WRe2O9 [P4/mmm]; DFT (PBEsol); length of lattice vector a: 3.780 Å; c: 11.34 Å; mass density: 7.175 g/cm^3; average distance from each atom to its closest neighbor: 1.885 Å
Ga2AlAs3 [Imm2], +0.75% biaxial strain in the (001) plane; DFT (r2SCAN); length of lattice vector a: 4.044 Å; length of lattice vector b: 12.12 Å; c: 5.628 Å; mass density: 4.709 g/cm^3; average distance from each atom to its closest neighbor: 2.460 Å; min. Al–1NN distance: 2.459 Å
Mo3ReS5Se3 [Pm], +0.75% biaxial strain in the (001) plane; PBE+D3(BJ); length of lattice vector a: 5.534 Å; length of lattice vector b: 3.187 Å; c: 12.29 Å; mass density: 6.673 g/cm^3; average distance from each atom to its closest neighbor: 2.432 Å; min. Se–1NN distance: 2.519 Å
L10 FeNi [P4/mmm], -1% uniaxial strain along [110]; DFT (PBEsol); length of lattice vector a: 2.461 Å; c: 3.543 Å; mass density: 8.863 g/cm^3; average distance from each atom to its closest neighbor: 2.461 Å; min. Fe–1NN distance: 2.461 Å; largest Fe–ligand distance in the first coordination shell: 2.493 Å; vs measured: unstrained FeNi (tetrataenite, P4/mmm): density 8.28 g/cm³; unstrained FeNi (tetrataenite, tetraauricupride type, P4/mmm): a = 2.533, c = 3.582 Å (primitive tetragonal cell, Z=1)
Mg2OS [P-6m2], under 10 GPa pressure; DFT (PBEsol); length of lattice vector a: 3.188 Å; c: 5.624 Å; mass density: 3.242 g/cm^3; average distance from each atom to its closest neighbor: 2.274 Å; mean Mg-site bond distance (CN = 6): 2.319 Å
ordered Sn0.5Si0.5O2 [P2]; DFT (PBE); length of lattice vector a: 5.853 Å; length of lattice vector b: 5.143 Å; c: 9.484 Å; mass density: 3.679 g/cm^3; average distance from each atom to its closest neighbor: 1.724 Å; lattice angle β of the conventional cell: 91.58 degrees
InCuO [P2/c], +4.5% uniaxial strain along [100]; DFT (PBEsol); length of lattice vector a: 4.944 Å; length of lattice vector b: 6.506 Å; c: 6.536 Å; mass density: 6.357 g/cm^3; average distance from each atom to its closest neighbor: 1.980 Å; min. Cu–1NN distance: 1.805 Å
Zr2TaMoC4 [C2/m], biaxially strained by +3% in the (100) plane; DFT (r2SCAN); length of lattice vector a: 10.52 Å; length of lattice vector b: 3.307 Å; c: 5.735 Å; mass density: 8.584 g/cm^3; average distance from each atom to its closest neighbor: 2.281 Å; min. C–1NN distance: 2.257 Å
NaZnHBr2 [Pmmm], under 5 GPa pressure; DFT (PBE); length of lattice vector a: 3.445 Å; length of lattice vector b: 3.647 Å; c: 7.287 Å; mass density: 4.520 g/cm^3; average distance from each atom to its closest neighbor: 2.361 Å; mean Br-site bond distance (CN = 2): 2.666 Å
ordered In0.5GaAl0.5O3 [Cm], biaxially strained by +1.6% in the (001) plane; DFT (PBEsol); length of lattice vector a: 12.73 Å; length of lattice vector b: 3.159 Å; c: 5.853 Å; mass density: 5.463 g/cm^3; average distance from each atom to its closest neighbor: 1.864 Å; min. Al–1NN distance: 1.761 Å
ordered SnS0.25Se0.25Te0.5 [P2/m], biaxially strained by -3% in the (001) plane; DFT (PBE); length of lattice vector a: 7.299 Å; length of lattice vector b: 4.231 Å; c: 7.754 Å; mass density: 6.150 g/cm^3; average distance from each atom to its closest neighbor: 2.998 Å; min. Sn–1NN distance: 2.939 Å
Ge3Si2 [R3m], -1.6% biaxial strain in the (0001) plane; DFT (PBE); length of lattice vector a: 3.918 Å; c: 49.03 Å; mass density: 4.189 g/cm^3; average distance from each atom to its closest neighbor: 2.404 Å; min. Ge–1NN distance: 2.405 Å; largest Ge–ligand distance in the first coordination shell: 2.485 Å
YSc3Al3N7 [R3m], biaxially strained by +3.6% in the (0001) plane; DFT (PBEsol); length of lattice vector a: 3.202 Å; c: 51.99 Å; mass density: 4.346 g/cm^3; average distance from each atom to its closest neighbor: 2.204 Å; min. Al–1NN distance: 2.154 Å; largest Al–ligand distance in the first coordination shell: 2.179 Å
FeNi2Nb4As8 [P-4m2]; DFT (PBE); length of lattice vector a: 3.791 Å; c: 17.02 Å
berndtite (SnS2) [P-3m1]; PBE+D3(BJ); length of lattice vector a: 3.667 Å; c: 5.800 Å; mass density: 4.495 g/cm^3; average distance from each atom to its closest neighbor: 2.582 Å; min. S–1NN distance: 2.582 Å; largest S–ligand distance in the first coordination shell: 2.582 Å; vs measured: a = 3.649, c = 5.902 Å (single crystal, grown by chlorine vapor transport, 730-680 C, X-ray diffraction), density 4.5 g/cm³ (288 to 298 K)
ScTe [P63/mmc], +1% uniaxial strain along [0001]; DFT (r2SCAN); length of lattice vector a: 4.120 Å; c: 13.90 Å; mass density: 5.607 g/cm^3; average distance from each atom to its closest neighbor: 2.926 Å; min. Te–1NN distance: 2.905 Å; largest Te–ligand distance in the first coordination shell: 2.988 Å; vs measured: unstrained ScTe (P63/mmc): a = 4.097, c = 13.602 Å (293 K, diffraction); unstrained ScTe (hexagonal, P63/mmc): density 5.65 g/cm³ (298 K)
CdNi3O4 [P1]; PBE+U; length of lattice vector a: 5.673 Å; length of lattice vector b: 5.673 Å; c: 5.710 Å
ordered YGa0.5Al0.5N2 [P2/m]; DFT (PBEsol); length of lattice vector a: 5.430 Å; length of lattice vector b: 3.234 Å; c: 5.614 Å; mass density: 5.937 g/cm^3; average distance from each atom to its closest neighbor: 2.211 Å
chalcopyrite CuInSe2 [I-42d]; DFT (PBE); length of lattice vector a: 5.872 Å; c: 11.82 Å; mass density: 5.481 g/cm^3; average distance from each atom to its closest neighbor: 2.500 Å; min. Se–1NN distance: 2.447 Å; largest Se–ligand distance in the first coordination shell: 2.658 Å; vs measured: a = 5.782, c = 11.62 Å (tetragonal), density 5.77 g/cm³ (chalcopyrite)
GeSi2N4 [Imma], uniaxial strain ∥ [100]: +2.4%; DFT (PBEsol); length of lattice vector a: 5.718 Å; length of lattice vector b: 5.610 Å; c: 7.842 Å; mass density: 4.880 g/cm^3; average distance from each atom to its closest neighbor: 1.835 Å; min. Si–1NN distance: 1.797 Å
Mo2GaC MAX phase [P63/mmc], -1.6% uniaxial strain along [1-100]; DFT (PBEsol); length of lattice vector a: 2.999 Å; c: 13.19 Å; mass density: 8.777 g/cm^3; average distance from each atom to its closest neighbor: 2.254 Å; min. Ga–1NN distance: 2.736 Å; largest Ga–ligand distance in the first coordination shell: 3.035 Å; vs measured: unstrained Mo2GaC (MAX phase, P63/mmc): a = 3.01, c = 13.18 Å; unstrained Mo2GaC (P63/mmc): density 8.79 g/cm³ (theoretical density from lattice parameters)
Mn3Co6Ga2Ge [P-3m1], uniaxial strain ∥ [11-20]: -1.5%; DFT (PBE); length of lattice vector a: 4.050 Å; c: 9.931 Å; mass density: 8.696 g/cm^3; average distance from each atom to its closest neighbor: 2.452 Å; min. Ge–1NN distance: 2.451 Å; largest Ge–ligand distance in the first coordination shell: 2.477 Å
Ga6AlN7 [C2/m], biaxially strained by +0.5% in the (100) plane; DFT (PBE); length of lattice vector a: 9.454 Å; length of lattice vector b: 4.261 Å; c: 6.743 Å; mass density: 6.716 g/cm^3; average distance from each atom to its closest neighbor: 2.096 Å; min. Ga–1NN distance: 2.104 Å
CoPdNi2Si8 [Cm], biaxially strained by -1.6% in the (001) plane; DFT (r2SCAN); length of lattice vector a: 12.57 Å; length of lattice vector b: 3.765 Å; c: 6.802 Å; mass density: 5.286 g/cm^3; average distance from each atom to its closest neighbor: 2.306 Å; min. Pd–1NN distance: 2.435 Å